Calculated properties

At the PBE level, wurtzite InSb shows a bulk elastic modulus of 37 GPa. As measured, InSb (F-43m) has a bulk modulus of 46.7 GPa. At the r²SCAN level, rock-salt AlN shows a bulk elastic modulus of 278 GPa. Experimentally, it has a bulk modulus of 221 GPa (rock-salt, high-pressure phase, zero-pressure value, energy-dispersive XRD). According to SevenNet-l3i5 (machine-learned potential), PbFe2HfO6 (R3) has a bulk elastic modulus of 122 GPa. At the PET-OMat-S (machine-learned potential) level, α-TeVO4 (+4.5% strain applied along the [100] axis) shows a ΔE vs. the undeformed cell of 6.540 meV atom⁻¹ and a uniaxial stress (+ tensile, − compressive) of 3.434 GPa. At the PET-MAD-S 1.6 (machine-learned potential) level, the molybdenum phosphide MoP2 (No. 194) shows a V/N of 14.9 Å³ per atom. At the GLLB-SC level, RbAu3Se2 (P-3m1) shows a mh* (harmonic average over directions) of 0.482 m0. At the PET-OMat-S (machine-learned potential) level, SnCu3CdSiO8 (No. 160) (-2% (0001) biaxial strain) shows a ΔE vs. the undeformed cell of 5.238 meV atom⁻¹ and a mean in-plane stress (negative in compression) of -3.636 GPa. According to LDA, WO2Cl (No. 123) (+0.8% (001) biaxial strain) has a V/N of 16.9 Å³ per atom. At the PBE level, the gallium phosphide GaP (No. 166) (under biaxial strain of -2.4% in the (10-10) plane, other dimensions fixed) (remark: doubtful) shows a static dielectric constant ε0 of 13.4. When unstrained GaP (zincblende, F-43m) is measured, the static permittivity is 11.1 (298 K). At the MACE-MPA-0 (machine-learned potential) level, the strontium tin titanium oxide SrSnTi2O6 (No. 121) shows a minimum optical phonon frequency ω_min at the Γ point (imaginary modes negative) of -155.2 cm^-1. At the MACE-MPA-0 (machine-learned potential) level, the copper iron hafnium oxide CuFeHf2O6 (No. 146) shows a V/N of 11.9 Å³ per atom. At the PBEsol level, NaCl-type ScP (P = 16 GPa) (remark: without LO-TO splitting) shows a maximum zone-center phonon frequency (no LO-TO splitting) of 401 cm^-1. At the r²SCAN level, CuAlPt2F12 (P-1) shows a calculated E_gap of 0.80 eV. According to PET-OMat-S (machine-learned potential), ThRh2Si2 (I4/mmm) (remark: without LO-TO splitting) has a maximum zone-center phonon frequency (no LO-TO splitting) of 387 cm^-1. At the MACE-MPA-0 (machine-learned potential) level, ordered W0.5Mo0.5 (No. 67) (-2% (010) biaxial strain) shows a V/N of 15.5 Å³ per atom. At the r2SCAN+rVV10 level, WMoP2I2 (Pmc21) (-1% uniaxial strain along [001]) shows a N(E) within ~0.4 eV of EF of 0.548 states/eV per atom. At the PET-OMAD-S (machine-learned potential) level, CuAu-I Al0.5In0.5As shows a V/N of 25.4 Å³ per atom. According to LAK, Ga4PAs3 (R3m) has a calculated E_gap of 1.64 eV. Experimentally, Ga4PAs3 (alloy, F-43m) has a band gap of 1.72 eV (film, photoluminescence). At the PET-OMat-S (machine-learned potential) level, the scandium copper indium oxide ScCu3In2O6 (No. 12) (-0.8% (001) biaxial strain) shows a ΔE vs. the undeformed cell of 1.004 meV atom⁻¹ and a mean in-plane stress (negative in compression) of -1.462 GPa. At the PBE+D3(BJ) level, TeSe5 (No. 3) shows a relative energy vs. the C2 ordering with 33% heteroatomic pairs of -6.783 meV atom⁻¹. At the PBEsol level, the manganese silver nitride Mn3AgN (No. 115) (-1% (001) biaxial strain) shows a V/N of 11.4 Å³ per atom. In experiments on unstrained Mn3AgN (Pm-3m), the volume is 12.99 Å³/atom (diffraction). At the PET-MAD-S 1.6 (machine-learned potential) level, AlB6N4As3 (No. 8) (remark: doubtful: it relaxed to a cell whose proportions differ from the given one's by over 8%) shows a minimum optical phonon frequency ω_min at the Γ point (imaginary modes negative) of 87.33 cm^-1. According to PBEsol, β-Si3N4 (-0.5% strain applied along the [0001] axis) has a conduction-band effective mass of 0.50 m0. Measurements on Si3N4 (amorphous) find an electron mass of 0.5 m_e (film, approximate value). According to PBE, intermetallic Mn2Fe4CdPb (No. 166) (at the lattice parameters of Mn2Fe4CdGe) has a magnetic moment of 1.48 Bohr magnetons per atom.